Calculated properties

| Formula | Space group | Case | Method | Result | measured |
|---|---|---|---|---|---|
| IrB | Cmcm | +1.5% biaxial strain in the (010) plane | DFT (r2SCAN) | unit-cell edge length a 4.049 angstrom; cell parameter along the b axis 5.782 angstrom; lattice parameter c 3.994 angstrom; ρ_calc 14.42 g/cm³; mean nearest-neighbor separation 2.097 angstrom; shortest B–neighbor distance in the first coordination shell 2.097 angstrom | - |
| Ta2TiNb3C6 | No. 156 | - | DFT (r2SCAN) | formation energy -0.23 eV per atom | - |
| Cu2Au3Sn | Cmmm | - | PET-OMAD-S (machine-learned potential) | softest optical mode frequency at q = 0 (negative if unstable) 33.65 cm⁻¹ | - |
| delta-Ni2Si | - | ε_[010] = +2%, uniaxial | DFT (r2SCAN) | unit-cell edge length a 4.894 angstrom; cell parameter along the b axis 3.768 angstrom; lattice parameter c 6.972 angstrom; ρ_calc 7.516 g/cm³; mean nearest-neighbor separation 2.304 angstrom; shortest Si–neighbor distance in the first coordination shell 2.288 angstrom | Ni2Si (Pnma): a = 5.001, b = 3.727, c = 7.054 Å (powder, Guinier X-ray diffraction, on the paper's own axes); unstrained Ni2Si (Pnma): density 7.2 g/cm³ (290 K) |